Simulation summary

Compound	Space group	System	expt.	Functional	Result
In₂GaSbAs₂	P3m1, trigonal	neutral indium interstitial, 24 atoms per supercell	-	DFT-PBE	maximum displacement of a host atom from its unrelaxed position 2.500 Å
GdPtBi	F-43m	-	a = 6.68 Å (single crystal, X-ray diffraction)	DFT-PBEsol	a 6.684 Å